Calculated properties

Formula, Symmetry, Case, Method, Remark, Result, observed
trigonal MnPt2Se6, "P-31m, trigonal", -, HSE, -, computed band gap 0.45 eV, -
Ga2GeO5, Pnnm, -, derived from DFT (r2SCAN), -, band gap of the r2SCAN run from which G0W0 starts 3.31 eV, -
tetragonal Zr3Ir, "I-42m, tetragonal", (411) facet, r²SCAN, -, surface energy 1.86 J/m², -
cubic CoScTe, "F-43m, cubic", "(331) facet, no spin", r²SCAN, may be polar, surface energy 1.39 J/m², -
orthorhombic Ta3O7F, "Cmmm, orthorhombic", -, r²SCAN, -, bulk modulus 256 GPa, -
Sb6O13, Cm, -, HSE, -, computed least direct gap 3.32 eV, -
rhombohedral Ir2Ge3, "R-3c, rhombohedral", -, r²SCAN, -, volume 18.0 Å³ per atom, -
monoclinic MnNi3Ge2, "P21/m, monoclinic", "double counting: fixed, bands: r2scan, kelvin: 600", "r2SCAN+DMFT at 600 K with a fixed double counting, paramagnetic", -, paramagnet's gap by DMFT 0.0 eV; lasting local moment by DMFT 3.07 μB; largest instantaneous local moment along one axis by DMFT 3.34 μB, -
monoclinic Fe5GaGe2, "P2/c, monoclinic", -, r²SCAN, -, energy of formation 0.08 eV per atom, -
rhombohedral Co3Ni2, "R-3m, rhombohedral", -, r²SCAN, -, lead of parallel spins with both orders on one structure 18.8 meV per magnetic atom; change of the lead of parallel spins for each 1% more volume 0.04 meV per magnetic atom; size of the moments with parallel spins over that in the opposed order 1.03; excess volume of parallel spins over the opposed order 0.03 %, -
rhombohedral Ge3Te4, "R-3m, rhombohedral", -, r²SCAN, -, energy of formation -0.01 eV per atom, -
hexagonal Zr2RuAl3, "P63/mmc, hexagonal", -, r²SCAN, -, largest atomic moment 0.17 μB; magnetisation 0.06 T; size of the spin polarisation at Fermi level 46 %; lead of parallel spins over the best other order 7 meV per magnetic atom, -
orthorhombic BiCoO3, "Pnma, orthorhombic", -, "PBEsol+DMFT at 600 K, paramagnetic", -, largest instantaneous local moment along one axis by DMFT 3.72 μB; paramagnet's largest lasting local moment along one axis by DMFT 3.68 μB; gap of the paramagnet by DMFT 2.74 eV, "BiCoO3 (tetragonal perovskite, P4mm): band gap 1.7 eV (powder, soft X-ray emission and absorption)"
tetragonal CaNi2GeAs, "I4mm, tetragonal", "(103) facet, no spin", r²SCAN, -, surface energy 0.89 J/m², -
tetragonal Pt9In2Bi, "P4/mmm, tetragonal", -, the RPA on formation and cohesion (on r2SCAN's orbitals), -, cohesive energy by the RPA 5.14 eV per atom, -
tetragonal Hf3SiO8, "I-42m, tetragonal", -, HSE, -, computed least direct gap 6.57 eV, -
Li3Sr3Ni4N4, Immm, -, "PBEsol+DMFT at 600 K, paramagnetic", -, "mass enhancement by DMFT 1.46; electronic heat capacity coefficient γ by DMFT, per formula unit 22.5 mJ/(mol K²); instantaneous local moment by DMFT 0.995 μB; lasting local moment by DMFT 0.16 μB; paramagnet's gap by DMFT 0.0 eV", -
tetragonal ZrTaN, "P4/nmm, tetragonal", (001) facet, GGA-PBEsol, -, surface energy 1.91 J/m², -
maldonite (Au2Bi), -, (100) facet, r2SCAN+D4, perhaps lowered by a distortion, surface energy 0.97 J/m², -
cubic LiBC4N4, "P-43m, cubic", -, r²SCAN, -, energy of formation -0.03 eV per atom, -
rhombohedral AlS, "R3m, rhombohedral", -, DD-RSH-CAM, -, computed band gap 2.71 eV, -
orthorhombic La2MnGe4, "Amm2, orthorhombic", -, r²SCAN, -, largest atomic moment 3.46 μB; magnetisation 0.00 T; size of the spin polarisation at Fermi level 0.00 %; lead of parallel spins over the best other order -30 meV per magnetic atom, -
tetragonal K2HgSe2, "I4/mmm, tetragonal", -, r²SCAN, -, computed band gap 1.94 eV, -
sulvanite (Cu3VS4), -, (211) facet, r²SCAN, may be polar, surface energy 0.73 J/m², -
Ge2SeS, P-1, -, r2SCAN+rVV10, -, energy of formation -0.24 eV per atom, -
tetragonal CaRhGa6, "P4/mmm, tetragonal", -, r²SCAN, -, net moment 0.00 μB per atom, -
monoclinic CuV5O12, "C2, monoclinic", -, r2SCAN+U, -, density 3.56 g/cm³; energy above competing phases 23 meV/atom, -
monoclinic Zn2Sn2As3P, "C2, monoclinic", (20-1) facet, r2SCAN+rVV10, -, surface energy 0.84 J/m², -
Sc5GeS5, C2/m, -, r²SCAN, -, shear modulus 58 GPa; Young's modulus 142 GPa, -
triclinic MnSnF4, "P-1, triclinic", -, the RPA on the spins' coupling (on r2SCAN+U's orbitals), -, lead of parallel spins by the RPA -9 meV per magnetic atom; coupling across one anion by the RPA -2.3 meV, -
orthorhombic GaAlSeS2, "Cmc21, orthorhombic", -, "HSE06, with r2SCAN's spin-orbit correction", -, computed band gap in the cell 2.99 eV, -
chalcopyrite CuBS2, -, -, r2SCAN+rVV10, -, density 4.12 g/cm³; energy above competing phases -23 meV/atom; cohesive energy 4.61 eV/atom, -